We ran HSE06@PBE on Li2BiF5 [I4/m] (remark: doubtful: the cell may not be fully relaxed) and found that its calculated band gap is 5.3 eV.

We ran LDA on NaCrTe2 [R-3m] and found that its net magnetic moment is 0.8 μB/atom. Measurements on NaCrTe2 (P-3m1) find a saturation moment per atom of 0.65 μB (single crystal, in a saturating field, 2 K, SQUID magnetometry).

We ran LDA on CoNi7Ge4Si4 [Pm] (biaxial ε∥ = +1%, (010) plane) and found that its calculated band gap is 0.0 eV.

We ran PET-OMAD-S (machine-learned potential) on rock-salt lutetium monosulfide [Fm-3m] and found that its volume is 19 Å³/atom. As measured, it has a volume of 19.21 Å³/atom (diffraction).

We ran PBE on NiCuSn2 [P3m1] and found that its calculated band gap is 0.0 eV.

When SbNbS4 [P-6m2] is calculated with rVV10, the volume is 22 Å³/atom.

When Ru3Co4Ni [Amm2] is calculated with revPBE, the density of states within about 0.2 eV of the Fermi level is 1.119 states/eV per atom, the spin polarisation near the Fermi level is -2.12 % and the largest spin moment on one atom is 1.472 μB.

When VTiO4 [Cmmm] is calculated with PET-OMat-S (machine-learned potential), the volume is 11 Å³/atom.

When Pd2NiPtGe4 [Pm] (-1.5% biaxial strain in the (100) plane) is calculated with PBEsol, the lattice constant a is 5.710 Å, the lattice constant b is 3.525 Å, the lattice constant c is 5.988 Å, the density is 10.43 g/cm³, the mean distance to the nearest neighbour is 2.433 Å and the shortest distance from Ni to its first shell of neighbours is 2.398 Å.

We ran PBEsol on CeLaSb2Te2 [P4mm] (under uniaxial strain of -1.5% in the [100] direction) (remark: doubtful) and found that its density of states within about 0.2 eV of the Fermi level is 1.036 states/eV per atom and its spin polarisation near the Fermi level is 71.94 %.

When Zr6FeTe2 [P-62m] is calculated with LDA, the volume is 20 Å³/atom.

When monoclinic Na3YCl6 [P21/c] is calculated with LDA, the calculated band gap is 5.0 eV.

When Ag2Ga2Se3Te [P3m1] is calculated with PET-MAD-S 1.6 (machine-learned potential) (remark: doubtful: it includes the strain energy of another functional's geometry), the formation energy is -0.1 eV/atom.

When Mg8Cr2Ir15 [C2/m] is calculated with PBE, the largest spin moment on one atom is 3.290 μB.

When δ-AuSn (under uniaxial strain of -1% in the [1-100] direction) is calculated with PW91, the density of states within about 0.2 eV of the Fermi level is 0.338 states/eV per atom and the mean Fermi velocity is 11.20 10⁵ m/s.

When 2H epsilon-gallium selenide is calculated with PBE+D3(BJ), the lattice constant a is 3.773 Å, the lattice constant c is 15.84 Å, the density is 5.056 g/cm³, the mean distance to the nearest neighbour is 2.460 Å, the shortest distance from Se to its first shell of neighbours is 2.476 Å and the longest distance from Se to its first shell of neighbours is 2.477 Å. As measured, it has a = 3.755, c = 15.946 Å (ε (2H)). As measured, GaSe (hexagonal, P63/mmc) has a density of 5.03 g/cm³.

When SnSiGe2 [I-42d] (-3% biaxial strain in the (001) plane) is calculated with GFN1-xTB (tight binding) (remark: without LO-TO splitting), the highest zone-center phonon frequency is 380 cm-1.

When MoSiO4 [Cmmm] is calculated with PBE, the density of states within about 0.4 eV of the Fermi level is 0.263 states/eV per atom and the largest spin moment on one atom is 0.776 μB.

We ran PW91 on HZO [P-4m2] and found that its volume is 11 Å³/atom.

We ran optB88-vdW on WAsI [P-6m2] and found that its density of states within about 0.2 eV of the Fermi level is 0.894 states/eV per atom.

When lead tetrafluoride [I4/mmm] is calculated with LDA, the calculated smallest direct gap is 2.321 eV.

We ran SevenNet-0 (machine-learned potential) on Na2YTe2F [Cmmm] and found that its bulk modulus is 30 GPa.

We ran LDA on TiTaCo6 [P4/mmm] and found that its density of states within about 0.2 eV of the Fermi level is 1.259 states/eV per atom and its largest spin moment on one atom is 0.000 μB.

We ran PET-OMat-S (machine-learned potential) on TaCoSi2 [Pmmm] (remark: without LO-TO splitting) and found that its highest zone-center phonon frequency is 355 cm-1.

We ran rigid-ion Morse (force field) on tin dioxide [P6222] and found that its lowest optical phonon at the zone centre (negative if imaginary) is 23.54 cm⁻¹.

When WSiC2 [P3m1] is calculated with PBE, the formation energy is 0.2 eV/atom.

We ran PBE on NbCrMo4N6 [P3m1] and found that its density of states within about 0.4 eV of the Fermi level is 0.530 states/eV per atom, its spin polarisation near the Fermi level is 11.03 % and its largest spin moment on one atom is 1.303 μB.

We ran PBEsol on a 2D sheet of Hf2Se3S (+1.6% uniaxial strain along the shortest lattice vector, other dimensions fixed) and found that its mean distance to the nearest neighbour is 2.594 Å, its height between the outermost atoms is 3.163 Å, its shortest distance from Se to its first shell of neighbours is 2.654 Å and its longest distance from Se to its first shell of neighbours is 2.680 Å.

When NbMoCSi [Pmn21] is calculated with SevenNet-0 (machine-learned potential), the energy relative to the P3m1 order with 14% unlike pairs is -38.59 meV/atom.

When Bi2Te3 [R-3m] is calculated with PET-OMat-S+D3(BJ) (machine-learned potential), the volume is 34 Å³/atom. Experimentally, it has a volume of 33.87 Å³/atom (diffraction).

We ran PBE+U on Li3CrFe4O8 [C2/m] and found that its formation energy is -1.9 eV/atom.

We ran RPBE on manganese selenide [P63/mmc] (biaxial ε∥ = +3.6%, (11-20) plane) (remark: not the ground state) and found that its density of states within about 0.2 eV of the Fermi level is 0.617 states/eV per atom, its mean Fermi velocity is 4.163 10⁵ m/s, its spin polarisation near the Fermi level is 6.21 % and its largest spin moment on one atom is 3.771 μB.